Computed values

1. hexagonal GaCoY₃S₇ in P6₃, no. 173, moments aligned ferromagnetically: DFT (r2SCAN) ΔEf -1.76 eV atom⁻¹
2. wurtzite InSb in P63mc: revTPSS calculated band gap 0.00 eV; vs experimental value: InSb (F-43m): band gap 0.16 eV
3. SrCuAsF in P4/nmm: PET-MAD-S 1.6 (machine-learned potential) c44 39.90 GPa, Poisson's ratio (Voigt–Reuss–Hill average) 0.322, longitudinal acoustic velocity (polycrystalline average) 4.359 km/s, aggregate shear-wave velocity VS 2.233 km/s, ΘD (elastic) 283.3 K
4. AlB₃N₂P₂, freestanding sheet: GW (G0W0@r2SCAN) calculated band gap 3.51 eV
5. Mg8SSe7 in P3m1: vdW-DF-C09 CBM effective mass 0.20 m0
6. monoclinic Al₂CuS₃I in Cm, no. 8, +4.5% uniaxial deformation along [100], cell otherwise fixed: HSE03 calculated smallest direct gap 2.522 eV
7. Au2HfS2Se in C2/m: PET-OMAD-S (machine-learned potential) ΔEf -0.64 eV atom⁻¹
8. HP2-silicon(IV) sulfide: PET-OMAD-S (machine-learned potential) average volume per atom 22.1 A^3/atom; vs experimental value: SiS2 (I-42d): volume 21.34 Å³/atom (diffraction)
9. orthorhombic gallium orthovanadate in Cmcm, no. 63: hybrid DFT (HSE06) average volume per atom 11.6 A^3/atom
10. MgZr3P in Pm-3m: DFT (r2SCAN) ΔEf -0.42 eV atom⁻¹
11. gamma′-Co₃Ti, [111] axis strained uniaxially by -0.75%: DFT (r2SCAN) (remark: doubtful) magnetic moment 0.70 μ_B/atom
12. RuSb in Pnma, +2.4% biaxial strain in the (010) plane: DFT (r2SCAN) electronic density of states near the Fermi level (within about 0.2 eV) 0.780 states/eV per atom, ΔE vs. the undeformed cell 6.666 meV atom⁻¹, average in-plane stress (tensile positive) 2.278 GPa